| Compound | Space group | Case | experiment | Theory | Remark | Result |
|---|---|---|---|---|---|---|
| γ-CuTi-type ZrAg | - | - | volume 19.85 Å³/atom (diffraction) | r2SCAN | - | mean atomic volume 20.0 Å³/atom |
| Ti3SSe5 | - | sheet, on the lattice of Mo3SSe5 | - | PBE | - | average nearest-neighbour interatomic distance 2.473 angstrom; thickness between the outermost atoms 3.476 angstrom; average distance from the Ti site to its 6 nearest neighbors 2.519 angstrom |
| NbW3CrN5 | P3m1 | -0.5% biaxial strain in the (0001) plane | - | PBE | - | net magnetization 0.07 μ_B/atom |
| ordered Ga0.4Al0.6P0.4As0.6 | R3m, No. 160 | - | - | PBE | - | electron band mass 0.11 m_e |
| Sr2PbMoO6 | Fm-3m, No. 225 | at 4.5 GPa | - | PBE | - | mean atomic volume 15.5 Å³/atom |
| ordered In0.75Ga0.25Se | Pm, No. 6 | - | - | r2SCAN+D3(BJ) | - | computed minimum direct band gap 0.826 eV |
| Ga5AlAs6 | Cm, No. 8 | +1.6% uniaxial deformation along [001] | - | SevenNet-0 (machine-learned potential) | - | mean atomic volume 23.9 Å³/atom |
| L10 NiFe | - | at 1.5 GPa | Fe0.5Ni0.5 (alloy, Fm-3m) at ambient pressure: ordered moment 2.54 μB (single crystal, for Fe, 300 K, disordered, neutron scattering) | PBEsol | - | mean density of states in a window of roughly ±0.2 eV centred on E_F 0.626 states/eV per atom; mean Fermi velocity ⟨v_F⟩ 4.499 10⁵ m/s; spin polarization near E_F -27.99 %; maximum site-projected spin moment 2.500 μB |
| AlYO3 | P3m1, No. 156 | at 4 GPa | AlYO3 (P63/mmc) at ambient pressure: volume 12.34 Å³/atom (diffraction) | vdW-DF-cx | - | mean atomic volume 11.3 Å³/atom |
| ordered Hg0.5Zn0.5S | Cm, No. 8 | +1.5% equibiaxial strain in (010), other strain components zero | - | Stillinger-Weber (force field) | - | energy difference ΔE with respect to the unstrained lattice 5.406 meV per atom; average of the two in-plane principal stresses (tension taken as positive) 2.510 GPa |
| Bi-IV | Cmce | -1% biaxial strain in the (001) plane | unstrained Bi (R-3m): volume 34.99 Å³/atom (4 K, diffraction) | PET-OMat-S (machine-learned potential) | - | mean atomic volume 32.1 Å³/atom |
| HfTaN2 | Amm2, No. 38 | +3% uniaxial deformation along [001] | - | r2SCAN | - | mean atomic volume 11.3 Å³/atom |
| HfN | P6_3/mmc, No. 194 | - | - | r2SCAN | - | lowest optical phonon frequency at Γ (imaginary shown as negative) 127.0 cm^-1 |
| monoclinic NaOH | - | ε_biax = -1% in the (001) plane | unstrained NaOH (orthorhombic, Cmcm): refractive index 1.47 (at 589 nm, middle principal value) | r2SCAN | - | lowest optical phonon frequency at Γ (imaginary shown as negative) -265.1 cm^-1; relative permittivity ε_r (electronic contribution, averaged over directions) 2.239; directionally averaged long-wavelength refractive index 1.496 |
| SrNbO3 | Imma, No. 74 | - | - | AM05 | - | mean density of states in a window of roughly ±0.2 eV centred on E_F 0.243 states/eV per atom |
| Ni2InBi | Pmn2_1, No. 31 | +2.4% uniaxial deformation along [010] | - | PET-OMat-S (machine-learned potential) | - | energy difference ΔE with respect to the unstrained lattice 1.591 meV per atom; axial stress under uniaxial loading (tensile positive) 1.102 GPa |
| CdZn2S3 | P3m1 | on the lattice of CdZn2Se3 | - | HSE06@PBE | - | computed band gap 2.21 eV |
| Ti2NiSi6 | I4/mmm, No. 139 | - | - | r2SCAN | - | ΔH_f -0.36 eV/atom |
| L12 Fe3Ni | Pm-3m, No. 221 | - | - | PBEsol | - | mean atomic volume 10.6 Å³/atom |
| Mg5Zn2O7 | I4/mmm | -2.4% uniaxial strain along [001] | - | PBE | - | electron band mass 0.31 m_e |
| HfSTe | P-6m2 | - | - | PET-OMat-S (machine-learned potential) | doubtful: it includes the strain energy of another functional's geometry | ΔH_f -0.96 eV/atom |
| Ca3ZnO4 | Pm-3m, No. 221 | - | - | rigid-ion Morse (force field) | - | mean atomic volume 12.8 Å³/atom |
| MoSSe | - | two-dimensional crystal | - | PBE | - | work function 4.77 eV |
| Sc3GaO6 | R3, No. 146 | at 8 GPa | - | LDA | doubtful | reciprocal of the direction-averaged inverse hole effective mass 1.363 m_e |
| Pb2TaSnO6 | Fm-3m, No. 225 | - | - | PBEsol | - | density of states at the Fermi energy 0.317 states/eV per atom |
| Sb2SSeTe | - | two-dimensional crystal, under an in-plane biaxial strain of +1.5% | - | PBE | - | average nearest-neighbour interatomic distance 2.892 angstrom; thickness between the outermost atoms 6.778 angstrom; distance from tellurium to the closest atom in its first coordination shell 2.995 angstrom; longest Te bond length in the first coordination shell 2.995 angstrom |
| Pb4Zr2Sb2O13 | Imm2, No. 44 | -1.2% uniaxial deformation along [100] | - | rSCAN | - | computed band gap 1.86 eV |
| Sn2Ge5C | R3m, No. 160 | - | - | PET-OMat-S (machine-learned potential) | - | G_VRH 37.00 GPa; E_Hill 91.73 GPa; elastic stiffness coefficient c11 107.8 GPa; elastic stiffness coefficient c12 33.64 GPa; elastic stiffness coefficient c13 28.28 GPa; elastic stiffness coefficient c33 133.6 GPa |
| Pb2SeTe | P4/mmm | - | - | TPSS | doubtful: it includes the strain energy of another functional's geometry | ΔH_f -0.46 eV/atom |
| ordered In0.5Ga0.5N | Cm, No. 8 | +3% uniaxial deformation along [100] | - | PBE | - | mean atomic volume 14.0 Å³/atom |
| VTaCSi | R3m, No. 160 | - | - | SevenNet-l3i5 (machine-learned potential) | - | lowest optical phonon frequency at Γ (imaginary shown as negative) 144.7 cm^-1 |
| SrAg4AsSb | R3m, No. 160 | -0.8% uniaxial deformation along [0001] | - | PBEsol | - | lattice parameter a 4.605 angstrom; lattice constant c 24.28 angstrom; calculated density 7.998 g/cm3; average nearest-neighbour interatomic distance 2.782 angstrom; distance from arsenic to the closest atom in its first coordination shell 2.655 angstrom; longest As bond length in the first coordination shell 2.710 angstrom |